First-principles data

Task: estimate the r2SCAN meta-GGA result for Ni14SnTi (P4/mmm).
Answer: formation energy -0.10 eV per atom

Q: What does r2SCAN meta-GGA give for FeSi-type GaPt?
A: The formation energy is -0.68 eV per atom.
Experimentally, GaPt (P213) has a formation enthalpy of -114.6 kJ/mol (298 K, direct synthesis calorimetry).

Task: estimate the r2SCAN meta-GGA result for Ba3Bi2O9Zn (P-3m1).
Answer: formation energy -1.98 eV per atom

Q: What does r2SCAN meta-GGA give for Hg3Zr (Pm-3m)?
A: The formation energy is -0.12 eV per atom.

Q: What does r2SCAN meta-GGA give for MgPd6Ta (P4/mmm)?
A: The formation energy is -0.56 eV per atom.

Task: estimate the r2SCAN meta-GGA result for C3Ti2V (Immm).
Answer: formation energy -0.83 eV per atom

Q: What does r2SCAN meta-GGA give for CrPt14Rh (P4/mmm)?
A: The formation energy is -0.10 eV per atom.

Q: What does r²SCAN+rVV10 give for Ba8N2S (C2/m)?
A: The formation energy is -0.73 eV per atom.